DFT results

| Compound | Symmetry | Case | measured | Functional | Result |
|---|---|---|---|---|---|
| TaNi₆Sn | P4/mmm, #123 | under biaxial strain of +2% in the (110) plane | - | EV93 | electronic DOS in a window of about ±0.2 eV centered on the Fermi energy 0.608 states/eV per atom |
| CrN | P6̄m2, #187 | - | CrN (Fm-3m): volume = 8.92 Å³/atom (diffraction) | GGA-PBEsol | atomic volume 7.8 Å^3/atom |